Computed values

r²SCAN gives InGa3P3Bi (R3m) a DOS near E_F (about ±0.2 eV) of 0.067 states/eV per atom.
PET-OMat-S+D3(BJ) (machine-learned potential) predicts that Al3GaBP5 (R3m) (-1% biaxial strain parallel to (0001)) has a strain energy per atom of 2.317 meV/atom and a mean in-plane normal stress in the tension-positive convention of -2.022 GPa.
rMGGAC predicts that Sn2BaTl2Te4 (C2/m) (+3% [010] uniaxial strain) has a theoretical minimum direct band gap of 0.992 eV.
r²SCAN predicts that Au4K4Se2TeS (Imm2) has an average volume per atom of 30.7 Å^3/atom.
GW (G₀W₀@r2SCAN) predicts that PdK2Se2 (Immm) has a theoretical minimum direct band gap of 2.634 eV.
LAK predicts that ZnLiRbF6 (P312) (-1.5% [0001] uniaxial strain) has a theoretical electronic band gap of 0.00 eV.
HSE06+D3(BJ) predicts that SnS2 (tin disulfide) (R-3m) has a theoretical electronic band gap of 2.26 eV. Experimentally, SnS2 (hexagonal, P-3m1) has a band gap of 2.3 eV.
r²SCAN gives CuPdPtHf (I-4m2) (+1.6% biaxial strain parallel to (001)) a lowest q = 0 optical phonon frequency ν_opt (minus sign if imaginary) of 119.9 1/cm.
MACE-MPA-0 (machine-learned potential) gives CrB4 (Immm) (-1.6% uniaxial strain along [100]) (remark: without LO-TO splitting) a highest-frequency Γ mode without LO–TO splitting of 880 1/cm.
HSE06 gives Ti2Au2NiCuZn2 (P-4m2) an average volume per atom of 14.7 Å^3/atom.
PBEsol+SOC gives TaLi3Te4 (P-43m) an electron effective mass of 1.35 m_e.
HSE06 predicts that BiTeF (P6_3mc) (-2% biaxial strain parallel to (0001)) has a theoretical electronic band gap of 2.16 eV.
evGW@r2SCAN gives Pb2Na2S3 (C2/m) a theoretical minimum direct band gap of 2.561 eV.
LDA predicts that In2Ni3Se2 shandite (under 16 GPa) has a DOS near E_F (about ±0.2 eV) of 0.462 states/eV per atom.
DD-r2SCANH+SOC predicts that Al3Ba3Ge2SbO14 (P321) (at the lattice parameters of Ba3Ga3Ge2SbO14) has a theoretical minimum direct band gap of 7.095 eV.
rSCAN predicts that Ge3Si7 (R3m) has a reciprocal of the direction-averaged inverse hole effective mass of 0.186 m_e.
WC predicts that Be2SeS (Cmmm) has an E_f of -0.91 eV per atom.
r²SCAN gives Zn2SeTe (R3m) a volumetric mass density of 5.466 g/cm3, a ⟨d_NN⟩ of 2.504 angstrom, a cell length a of 4.170 angstrom, a lattice parameter c of 20.41 angstrom and an average distance from the Zn site to its 4 nearest neighbors of 2.555 angstrom.
r²SCAN predicts that InNb5 (P4/mmm) (+3.6% (001) biaxial strain, out-of-plane dimension fixed) (remark: without LO-TO splitting) has a highest-frequency Γ mode without LO–TO splitting of 204 1/cm.
PET-OMAD-S (machine-learned potential) predicts that In2CuAsTe2 (I-4m2) has a VRH shear modulus G of 20.16 GPa, a VRH Young's modulus of 53.32 GPa, a C11 of 81.83 GPa, a C12 of 26.34 GPa, a C13 of 42.06 GPa and a C33 of 66.42 GPa.
PBEsol gives HfZr4TaN6 (P3m1) a lowest q = 0 optical phonon frequency ν_opt (minus sign if imaginary) of 67.78 1/cm, a phonon contribution to the basal-plane electrical resistivity at room temperature of 56.36 μΩ-cm, a phonon contribution to the c-axis resistivity at room temperature of 14.73 μΩ-cm, a λ_ep of 0.456 and a mean free path of electrons at room temperature of 6.275 nm.
r²SCAN gives In2AuBaGe (I4mm) a ρλ along the c-axis of 53.65 10⁻¹⁶ Ω m².
r2SCAN+D4 predicts that AlZnBSe4 (I-4) (at the lattice parameters of ZnAlBS4) has a theoretical electronic band gap of 2.87 eV.
PBEsol gives FeGa2Te4 (P-42m) (remark: not the ground state) a bulk modulus B of 36 GPa.
r²SCAN gives ReV3Ta2 (R-3m) (remark: without LO-TO splitting) a highest-frequency Γ mode without LO–TO splitting of 423 1/cm.
PET-MAD-S 1.6 (machine-learned potential) gives YMg6Sc (P4/mmm) a lowest q = 0 optical phonon frequency ν_opt (minus sign if imaginary) of 93.11 1/cm.
MACE-MPA-0 (machine-learned potential) predicts that InO (indium monoxide) (I4/mmm) has an average volume per atom of 19.0 Å^3/atom.
PBEsol predicts that Y3LaBa3O9 (R3) has an average volume per atom of 17.4 Å^3/atom.
r²SCAN gives In3Ti2La (P4/mmm) (at the lattice parameters of LaSc2In3) a ⟨d_NN⟩ of 3.094 angstrom and an average distance from the Ti site to its 14 nearest neighbors of 3.289 angstrom.
PBEsol gives Ag2In5Al (I4/mmm) (remark: without LO-TO splitting) a highest-frequency Γ mode without LO–TO splitting of 187 1/cm.
r2SCAN-L predicts that HgMg3S4 (Cmmm) has an average volume per atom of 18.5 Å^3/atom.
HISS gives NbBiBa2O6 (R-3) (+2% biaxial strain parallel to (0001)) a theoretical electronic band gap of 3.66 eV. As measured, NbBiBa2O6 (double perovskite, R-3) has a band gap of 2.8 eV (film, 300 K, UV-vis-NIR absorption).